DFT results

| compound | symmetry | case | functional | remark | result | measured |
|---|---|---|---|---|---|---|
| pyrite-type ZnO₂ | - | iron substituting for zinc, 12.5% Fe-doped | AK13 | - | net spin moment of the cell 4.001 μB; largest spin moment on one atom 3.684 μB | - |
| intermetallic TiRuRhIn | F-43m, cubic | - | N12 | doubtful: it includes the strain energy of another functional's geometry | formation energy -0.59 eV per atom | - |
| intermetallic Au₂Sn₃ | R-3c, rhombohedral | (11-20) surface plane, 10.9 Å slab | HISS | - | density of states within about 0.2 eV of the Fermi level 0.390 states/eV per atom | - |
| WIrRh | P21/m | (010) surface, 6.5 Å film | HISS | - | density of states within about 0.2 eV of the Fermi level 0.635 states/eV per atom | - |
| intermetallic Sc₂PdGa₃ | P6₃/mmc, hexagonal | neutral hydrogen interstitial, supercell size: 36 atoms | r²SCAN+D3(BJ)-ATM | - | density of states within about 0.4 eV of the Fermi level 0.683 states/eV per atom | - |
| Mn | P6₃/mmc, hexagonal | - | DFT (r2SCAN) | - | lattice constant a 2.460 Å; lattice constant c 11.94 Å; density 8.748 g/cm³; mean distance to the nearest neighbour 2.441 Å; shortest distance between two atoms 2.438 Å | Mn (bcc): density = 7.43 g/cm³ (293 K) |
| ScPd₅As (scandium palladium arsenide) | P4/mmm, tetragonal | gallium substituting for arsenic, substituted fraction x = 1/4 | DFT (LDA) | - | density of states within about 0.4 eV of the Fermi level 0.203 states/eV per atom | - |
| BaMg₂S₃ (barium magnesium sulfide) | Immm, orthorhombic | - | WC | - | mean electron effective mass 0.41 electron masses | - |
| In₂Ag₂SiSe₆ | Cc, monoclinic | neutral selenium monovacancy (site 4 of 6), supercell size: 44 atoms | DFT (PBEsol) | - | computed widest gap near the Fermi level 0.537 eV; computed gap between filled and empty levels 0.537 eV | undoped In2Ag2SiSe6 (Cc): band gap = 1.76 eV (100 K, optical absorption edge) |
| FrAuCl₃ (francium gold chloride) | I4/mmm, tetragonal | sulfur substituting for chlorine (site 1 of 2), substituted fraction x = 1/24 | hybrid DFT (HSE06) | doubtful: the cells may be in different spin or electronic states, so their differences needn't come from the stated change | computed widest gap near the Fermi level 0.960 eV; computed gap between filled and empty levels 0.960 eV; largest spin moment on one atom 0.473 μB | - |
| CsSnF₃ (cesium tin fluoride) | Pnma, orthorhombic | - | PET-MAD-S 1.6 (machine-learned potential) | without LO-TO splitting | highest zone-center phonon frequency 473 cm⁻¹ | - |
| MgCd₂Zn₃Se₆ (magnesium cadmium zinc selenide) | Cm, monoclinic | antimony substituting for cadmium (site 2 of 2), substituted fraction x = 1/6 | DFT (PBEsol) | - | computed widest gap near the Fermi level 1.024 eV; computed gap between filled and empty levels 0.000 eV | - |
| BaIrP (barium iridium phosphide) | Cmce, orthorhombic | (001) surface plane, 3.8 Å slab | DFT (PBEsol) | - | electron affinity 3.77 eV | - |
| Fe₂Co₂Ge (iron cobalt germanide) | - | (0001)-cut slab, slab thickness of about 12 Å, indexed in the ordered cell, Fe atoms nearest the surface replaced with Mn | hybrid DFT (HSE06) | doubtful | work function 3.64 eV | - |
| Co₂PtTe₆ (cobalt platinum telluride) | P-31m, trigonal | (11-20) surface plane, 10.0 Å slab | DFT (PBEsol) | - | surface energy 0.81 J/m² | - |
| Hf₆NiTe₂ (hafnium nickel telluride) | P31m, trigonal | - | DFT (PBEsol) | - | density of states within about 0.4 eV of the Fermi level 0.634 states/eV per atom | - |